r2SCAN+D3(BJ) gives Sn₂NbS₃Se₃ (space group P3m1) (pressurized to 2 GPa) a lowest zone-centre optic mode frequency (negative when imaginary) of 26.98 1/cm.
PBEsol gives Au₂MnZrSe₄ (space group Fmm2) a mass density of 7.026 g/cm3, an average nearest-neighbor distance ⟨dNN⟩ of 2.509 Å, a cell parameter a of 8.409 Å, a b lattice parameter of 8.426 Å, a cell length c of 11.42 Å and an average of the 4 shortest interatomic distances from the Au site of 2.573 Å.
r2SCAN predicts that LaY₂LuO₆ (space group P3m1) has a low-frequency dielectric constant of 21.2.
HSE06 predicts that Ti3MoC3N (space group R3m) has a DOS near EF (about ±0.2 eV) of 0.292 states/eV per atom.
LDA gives Ga2Al2As3Sb (space group R3m) an atomic volume of 23.7 A^3/atom.
SOGGA gives MnAlO₃ (space group R3̄) (remark: not the ground state) an atomic volume of 9.3 A^3/atom.
PET-OMat-S (machine-learned potential) gives HfRhAu₂ (space group P4/mmm) a C44 of 77.23 GPa, a VRH Poisson's ratio of 0.417, an aggregate compressional wave velocity VP of 3.648 km/s, a transverse elastic wave velocity in the polycrystal of 1.379 km/s and an elastic Debye temperature θD of 180.4 K.
DD-r2SCANH predicts that bismuth orthotantalate (space group C2) has a calculated Eg^dir of 4.574 eV and a median optical transition energy of 8.073 eV. Experiment gives BiTaO4 (P-1) a band gap of 3.06 eV (powder, UV-vis diffuse reflectance).
PET-OMAD-S (machine-learned potential) predicts that AgCuSb (space group F-43m) has an atomic volume of 19.8 A^3/atom.
SCAN+rVV10 predicts that CsRbK₂O₄ (space group C2) (remark: doubtful) has a hole conductivity effective mass (directional harmonic mean) of 5.902 mₑ.
PBEsol gives Sc2InGa2N5 (space group C2/m) a low-frequency dielectric constant of 73.1.
HSE06 gives CsKTe (space group R3̄m) a calculated Eg^dir of 2.823 eV.